Calculations on Mg1 N1 Ti3 (space group Pm-3m, no. 221) with DFT (PBEsol) yield a volume of 14 Å³ per atom.
With MACE-MPA-0 (machine-learned potential), we obtain for Nb1 Si1 (space group Pnma, no. 62) a volume of 15 Å³ per atom.
Calculations on Al1 C1 Nb2 (space group R-3m, no. 166) with r2SCAN+SOC yield a volume of 15 Å³ per atom.
Calculations on Al3 Cu1 Ti1 (space group P3m1, no. 156) with DFT (PBEsol) yield a volume of 16 Å³ per atom.
With PBEsol0, we obtain for H6 Os1 Th1 (space group R-3m, no. 166) (at 4 GPa) a volume of 8 Å³ per atom.
With DFT (r2SCAN), we obtain for In2SbAlP3As (space group Pm) a volume of 25 Å³ per atom.
Calculations on AlB2N3 (space group Imm2) (at 20 GPa) with DFT (r2SCAN) yield a volume of 7 Å³ per atom.
Calculations on Ca4 Fe1 (space group Pm-3m, no. 221) with DFT (r2SCAN) yield a volume of 37 Å³ per atom.
Calculations on cuprous tetrachloroaluminate (space group I-4, no. 82) with hybrid DFT (HSE06) yield a volume of 27 Å³ per atom. Experiment gives CuAlCl4 (Pna21) a volume of 25.06 Å³/atom (293 K, diffraction).
Calculations on C6 Si2 V1 W3 (space group P3m1, no. 156) (at 10 GPa) with r2SCAN+SOC yield a volume of 11 Å³ per atom.
With DFT (LDA), we obtain for Br1 Mg1 S2 Sb1 (space group C2/m, no. 12) a volume of 22 Å³ per atom.
With DFT (r2SCAN), we obtain for O1 Rb2 Se2 Zn2 (space group C2/m, no. 12) a volume of 24 Å³ per atom.